Computed values

[MACE-MPA-0 (machine-learned potential)] A15 Cr3Pt (Pm-3n) (remark: without LO-TO splitting): highest optical phonon frequency at Γ = 206 cm^-1
[DFT-PBEsol] ScMo5 (C2/m), +1.5% biaxial strain parallel to (001) (remark: without LO-TO splitting): highest optical phonon frequency at Γ = 288 cm^-1
[DFT (r2SCAN)] Heusler FeCo2Ge (remark: without LO-TO splitting): highest optical phonon frequency at Γ = 252 cm^-1
[SevenNet-l3i5+D3(BJ) (machine-learned potential)] Sb2Se2Te (R3m), uniaxial strain ε = +1.2% along [1-100] (remark: without LO-TO splitting): highest optical phonon frequency at Γ = 190 cm^-1
[DFT (r2SCAN)] Hg2Zn2SSe3 (R3m) (remark: without LO-TO splitting): highest optical phonon frequency at Γ = 275 cm^-1
[hybrid DFT (HSE06)] Ta4N3 (I4/mmm), uniaxial strain ε = +1.6% along [001] (remark: without LO-TO splitting): highest optical phonon frequency at Γ = 598 cm^-1
[DFT (r2SCAN)] ZrNbRe2 (P4/mmm), [100]–[001] shear strain: +1.12% (remark: without LO-TO splitting): highest optical phonon frequency at Γ = 283 cm^-1
[DFT-PBEsol] YSc2Au3 (P4/mmm) (remark: without LO-TO splitting): highest optical phonon frequency at Γ = 232 cm^-1
[hybrid DFT (HSE06)] CuGa3P2Te2 (P-4m2), constrained to the CuGa3P2Se2 lattice (remark: without LO-TO splitting): highest optical phonon frequency at Γ = 397 cm^-1
[DFT-PBEsol] YPdZn2Al (Imm2) (remark: without LO-TO splitting): highest optical phonon frequency at Γ = 275 cm^-1
[PET-OMat-S (machine-learned potential)] BaCaCuIn (R3m) (remark: without LO-TO splitting): highest optical phonon frequency at Γ = 161 cm^-1
[PET-OMAD-S (machine-learned potential)] CaRhN (P4_2/mmc) (remark: without LO-TO splitting): highest optical phonon frequency at Γ = 811 cm^-1
[PET-MAD-S 1.6 (machine-learned potential)] In4BAs4Sb (R3m) (remark: without LO-TO splitting): highest optical phonon frequency at Γ = 595 cm^-1
[PET-OMAD-S (machine-learned potential)] Nb2Co (I4/mcm), -3% biaxial strain parallel to (110) (remark: without LO-TO splitting): highest optical phonon frequency at Γ = 308 cm^-1
[DFT (r2SCAN)] YSc2InN (P4/mmm), uniaxial strain ε = +0.75% along [110] (remark: without LO-TO splitting): highest optical phonon frequency at Γ = 473 cm^-1
[DFT-PBEsol] Ca3WO6 (P21/c) (remark: without LO-TO splitting): highest optical phonon frequency at Γ = 797 cm^-1; vs measured: highest zone-centre phonon 811 cm⁻¹ (powder, Raman)
[DFT (r2SCAN)] TlTeS (P1), +0.75% biaxial strain parallel to (001) (remark: without LO-TO splitting): highest optical phonon frequency at Γ = 331 cm^-1
[DFT (r2SCAN)] Mg2Cd2ZnSe5 (Imm2) (remark: without LO-TO splitting): highest optical phonon frequency at Γ = 299 cm^-1
[DFT-PBEsol] Mg3Hg3Se5Te (P3m1), constrained to the Cd3Hg3Se5Te lattice (remark: without LO-TO splitting): highest optical phonon frequency at Γ = 282 cm^-1
[DFT-PBEsol] ordered ZnS0.25Te0.75 (Pmm2) (remark: without LO-TO splitting): highest optical phonon frequency at Γ = 287 cm^-1
[DFT (LDA)] La2AsTe (R-3m), -1% biaxial strain in the (11-20) plane (remark: without LO-TO splitting): highest optical phonon frequency at Γ = 190 cm^-1
[DFT-PBEsol] KAuO (I4/mmm) (remark: without LO-TO splitting): highest optical phonon frequency at Γ = 555 cm^-1
[DFT-PBEsol] MgLaAgSi2 (I-4m2) (remark: without LO-TO splitting): highest optical phonon frequency at Γ = 424 cm^-1
[hybrid DFT (HSE06)] NbCo4Al (F-43m), ε = +1.5% along [001], all other strain components zero (remark: without LO-TO splitting): highest optical phonon frequency at Γ = 387 cm^-1